When the (0 1 0) surface plane of CdV2O6 (cadmium metavanadate) (C2/m) (t_film = 3.6 Å) is calculated with SCAN, the ionization potential (IP) is 7.6 eV. We ran DFT-LDA on the (1 0 0) surface plane of ordered Mg0.8Zn0.2O (C2/m) (t_film = 12.9 Å) and found that its ionization potential (IP) is 4.6 eV. We ran HSE06 hybrid DFT on the (11-20) surface plane of CuPt-ordered In0.5Ga0.5Sb (t_film = 9.1 Å) and found that its ionization potential (IP) is 4.9 eV. When a nanosheet of 14H-cadmium iodide (3L) is calculated with PBE+D3(BJ), the ionization potential (IP) is 6.2 eV. When a nanosheet of 2H-molybdenum ditelluride (P6_3/mmc) (2L) is calculated with rev-vdW-DF2, the ionization potential (IP) is 5.0 eV. As measured, MoTe2 (P63/mmc) has an ionisation energy of 4.9 eV ((0001) face, photoemission). When the (11-20) surface plane of Zn2AsBr (R3m) (t_film = 8.1 Å) is calculated with PBE+D3, the ionization potential (IP) is 5.2 eV. We ran PBE+D3(BJ) on a nanosheet of ordered Sb2Se1.5Te1.5 (Pm) (1-layer slab) (remark: doubtful) and found that its ionization potential (IP) is 5.4 eV. When the (1 1 0) surface plane of zincblende boron nitride (t_film = 9.0 Å) is calculated with DFT-LDA, the ionization potential (IP) is 6.9 eV. We ran DFT (PBEsol) on the (10-11) surface of GaAlO3 (R-3) (8.1 Å film) and found that its ionization potential (IP) is 7.3 eV. When the (1 1 0) surface plane of GaP (gallium phosphide) (t_film = 7.7 Å) is calculated with PBEsol+D3, the ionization potential (IP) is 5.4 eV. As measured, it has an ionisation energy of 6.01 eV ((110) face). When a nanosheet of BiSb3Se2Te4 (Cm) (2L) is calculated with PBEsol+D3(BJ), the ionization potential (IP) is 4.9 eV. When the (100) surface of HfO2 (P42/nmc) (10.7 Å film) is calculated with HSE06@PBE, the ionization potential (IP) is 6.9 eV.